Task: estimate the PBEsol result for MgO2 (magnesium peroxide) [#205].
Answer: frequency of the lowest Γ-point optical mode (negative values denote imaginary frequencies) 217.3 cm-1, mean electronic dielectric constant ε∞ 3.020, orientationally averaged refractive index in the long-wavelength limit 1.738 and birefringence (ne − no) 0.000

Task: estimate the HSEsol result for intermetallic TiCuIn [#194].
Answer: average volume per atom 16.1 Å³ per atom

Q: What does PBEsol give for intermetallic NiAgCu3 [#44]?
A: The B0 is 163 GPa.

Q: What does HSE06 give for Li3Ag2AuF6 [C2/m]?
A: The calculated energy gap is 3.32 eV.

Task: estimate the optB88-vdW result for BaSr3O4 (barium strontium oxide) [#221] (-1% (001) biaxial strain).
Answer: energy relative to the unstrained structure 2.330 meV per atom and average in-plane stress (tensile positive) -2.063 GPa

Task: estimate the r2SCAN result for rock-salt BaO [Fm-3m] (at 0.5 GPa).
Answer: average volume per atom 21.1 Å³ per atom

In experiments on Si3N4 (c (cubic), Fd-3m), the band gap is 4.8 eV.
Q: What does r2SCANh give for beta-Si3N4 [P63/m]?
A: The calculated smallest direct gap is 6.000 eV.

Task: estimate the r2SCAN result for SrRh2Zn [R-3m].
Answer: resistivity ρ at 300 K 41.7 μΩ cm

Q: What does PBEsol give for intermetallic ZrTiTa2Mo6 [#38] (-1.5% (001) biaxial strain)?
A: The average volume per atom is 16.0 Å³ per atom.

Q: What does LDA give for In2Ga5N7 (indium gallium nitride) [#160] (remark: doubtful: it includes the strain energy of another functional's geometry)?
A: The E_form is -0.73 eV per atom.

Q: What does r2SCAN+SOC give for Hf2Ta3Pt [R-3m]?
A: The average volume per atom is 19.1 Å³ per atom.

Task: estimate the BEEF-vdW result for intermetallic YNiRh [#187].
Answer: C33 126.8 GPa, C44 39.54 GPa, Voigt-Reuss-Hill Poisson ratio ν_VRH 0.336, longitudinal acoustic velocity (polycrystalline average) 4.682 km/s, polycrystalline transverse sound velocity 2.325 km/s and Debye temperature ΘD from the average sound velocity 292.9 K

Q: What does PBEsol give for intermetallic MoRu2Ni [#123]?
A: The average volume per atom is 13.0 Å³ per atom.

Task: estimate the SevenNet-l3i5 (machine-learned potential) result for Ir2AlSi (iridium aluminum silicide) [#225].
Answer: E_form -0.64 eV per atom

Q: What does SOGGA give for Zr2VB4 (zirconium vanadium boride) [#71]?
A: The E_form is -0.76 eV per atom.

Q: What does PET-OMAD-S (machine-learned potential) give for GaP (gallium phosphide) [#187]?
A: The ΔE relative to the ZB phase is 477.4 meV per atom.

Q: What does vdW-DF-C09 give for intermetallic BaIr2Ni [#160]?
A: The electronic density of states near the Fermi level (within about 0.2 eV) is 1.010 states/eV per atom and the mean carrier speed at the Fermi energy is 1.143 10⁵ m/s.

As measured, GaN (P63mc) has a Young's modulus of 320 GPa. As measured, GaN (hexagonal, P63mc) has a shear modulus of 121 GPa (Voigt average of measured single-crystal stiffnesses).
Task: estimate the LDA result for NaCl-type gallium nitride.
Answer: Hill shear modulus 165.2 GPa, VRH Young's modulus 406.1 GPa, C11 387.9 GPa, C12 180.9 GPa and C44 226.0 GPa

Q: What does SevenNet-l3i5 (machine-learned potential) give for intermetallic IrRhZnAl [#216]?
A: The Hill shear modulus is 58.17 GPa, the VRH Young's modulus is 159.1 GPa, the C11 is 247.2 GPa, the C12 is 176.1 GPa, the C44 is 80.95 GPa and the Voigt-Reuss-Hill Poisson ratio ν_VRH is 0.367.

Task: estimate the r2SCAN result for CrFeB2 [Amm2].
Answer: average volume per atom 8.2 Å³ per atom

Task: estimate the HSE06+D3(BJ) result for Hf3SSe2Te3 [#156].
Answer: electronic density of states near the Fermi level (within about 0.2 eV) 0.131 states/eV per atom

Task: estimate the r2SCAN result for PdP2O6 [#53] (ε_[100] = +1.5%, uniaxial).
Answer: frequency of the lowest Γ-point optical mode (negative values denote imaginary frequencies) 49.79 cm-1

Q: What does vdW-DF2 give for InGa3P2As2 [#156] (at p = 4 GPa)?
A: The average volume per atom is 24.0 Å³ per atom.

Task: estimate the PBEsol result for intermetallic Pd3In [#221].
Answer: electronic density of states near the Fermi level (within about 0.2 eV) 0.826 states/eV per atom, mean carrier speed at the Fermi energy 3.513 10⁵ m/s, Hill shear modulus 48.78 GPa, VRH Young's modulus 133.8 GPa, C11 205.8 GPa and C12 157.0 GPa

Task: estimate the HSE12s result for SrHg2Mg2 [I4/mmm].
Answer: frequency of the lowest Γ-point optical mode (negative values denote imaginary frequencies) 48.82 cm-1

Experimentally, BaMgSi (P4/nmm) has a volume of 27.88 Å³/atom (diffraction).
Task: estimate the r2SCAN result for BaMgSi (barium magnesium silicide) [#129].
Answer: average volume per atom 28.3 Å³ per atom

Q: What does PBEsol give for intermetallic Nb2Ni3RhAl6 [#107]?
A: The longitudinal acoustic velocity (polycrystalline average) is 6.447 km/s, the polycrystalline transverse sound velocity is 3.355 km/s and the Debye temperature ΘD from the average sound velocity is 469.2 K.

Task: estimate the PBEsol+DMFT result for Nb6CN2 [#162].
Answer: largest lasting magnetic moment of any d shell in the paramagnetic regime 0.049 μB, max. d-shell μ_inst 1.682 μB and effective mass enhancement 1.098

Q: What does HSE12s give for ZrZn2Ga [P4/mmm]?
A: The electronic density of states near the Fermi level (within about 0.2 eV) is 0.262 states/eV per atom and the mean carrier speed at the Fermi energy is 7.517 10⁵ m/s.

Q: What does PBEsol give for LiAlI4 (lithium tetraiodoaluminate) [#82] (remark: doubtful: it relaxed to a cell whose proportions differ from the given one's by over 8%)?
A: The calculated energy gap is 3.55 eV.

Task: estimate the HSE06 result for intermetallic PtNiCuAl3 [#99].
Answer: electronic density of states near the Fermi level (within about 0.2 eV) 0.201 states/eV per atom

Q: What does PBEsol give for Ga3AlP2As2 [#156]?
A: The E_form is -0.39 eV per atom.